DFT results

Compound, Space group, System, Theory, Remark, Calculated energy band gap [eV], experiment
OsTlOCl₄, C2/m, +3% isotropic strain within the (100) plane, hybrid DFT (HSE06), -, 0.00, -
RbKLi2Se2, P4mm, "+3% biaxial strain in the (110) plane, other dimensions held", hybrid DFT (HSE06), -, 3.08, -
KLiCdS2, P3m1, -, HSEsol, -, 2.57, -
BaCa2P2, P-3m1, "+3% uniaxial strain along [11-20], other dimensions held", r2SCANh, -, 2.26, -
GaB2NAs2, P3m1, -, hybrid DFT (HSE06), -, 0.87, -
TaV₅Se₄, Cmmm, -, vdW-DF-C09, -, 0.00, -
CaZn₄S₅, I-4m2, -, TASK, -, 3.71, -
Sc₄Sb₂AsTe, Cmmm, -, DFT (PBEsol), -, 0.00, -
BaCaZnTe₃, Cmcm, shear strain of +2.25% between the [001] and [100] directions, hybrid DFT (HSE06), -, 2.09, -
V₃Mo₃Pd₂, R32, -, optB88-vdW, -, 0.00, -
In₂Ge₂Te₇, Fd-3m, -, MN12-SX, -, 0.00, -
15R-carborundum, -, at p = 20 GPa, hybrid DFT (HSE06), -, 2.87, "SiC (15R, R3m) at ambient pressure: band gap = 3.0 eV (indirect)"
Ti2N2O, I4/mmm, -, hybrid DFT (HSE06), -, 1.77, -
CsCu₂BiCl₆, R-3, -, hybrid DFT (HSE06), -, 3.48, -
LaHfC, Pmmn, -, rev-vdW-DF2, -, 0.00, -
In₃BP₄, P-4m2, keeping the Ga₃BP₄ lattice, hybrid DFT (HSE06), -, 0.50, -
Ni₂PtMn, P4/mmm, -, hybrid DFT (HSE06), -, 0.00, -
SrCaZrPbO₆, R3, "ε = +1.6% along [1-100], all other strain components zero", GW (G0W0@PBEsol), -, 3.50, -
SrCaNCl, P-3m1, -, PBE0, -, 3.90, -
TaTi₃C₂N₂, P3m1, keeping the TaMo₃C₂N₂ lattice, hybrid DFT (HSE06), -, 0.00, -
Ti₄WMo₃C₄, R3m, -, vdW-DF-C09, -, 0.00, -
RbSnInBr6, P312, -, HISS, -, 3.38, -
Cu₂HgSiSTe₂Se, Cm, shear strain of +1.2% between the [001] and [010] directions, hybrid DFT (HSE06), -, 1.09, -
YFe2GeSi, I4mm, -, PBEsol+SOC, -, 0.00, -
Cu3Au-type Ni₃In, -, uniaxial [001] strain of +2.4%, HSE12, -, 0.00, "unstrained Ni3In (P63/mmc): band gap = 0 eV (a metal, no gap)"
TaNbRu₃Co₃, P4mm, -, hybrid DFT (HSE06), -, 0.00, -
Cu₂Si, R-3m, -, AM05, -, 0.00, -
W3MoS2Se6, P3m1, +1.5% biaxial strain in the (0001) plane, GFN1-xTB (tight binding), doubtful: it relaxed to a cell whose proportions differ from the given one's by over 8%, 0.72, -
Mg2CdZnO4, P-4m2, +3% biaxial strain in the (001) plane, hybrid DFT (HSE06), -, 2.91, -
MgZn₃O₄, P-43m, -, hybrid DFT (HSE06), -, 3.04, "MgZn3O4 (alloy, P63mc): band gap = 3.83 eV (film, optical absorption)"
BiInF4, C2/c, -, HSE03+SOC, -, 2.16, -
Al₅P₄As, I-4m2, at p = 4 GPa, DFT (PBEsol), -, 1.27, -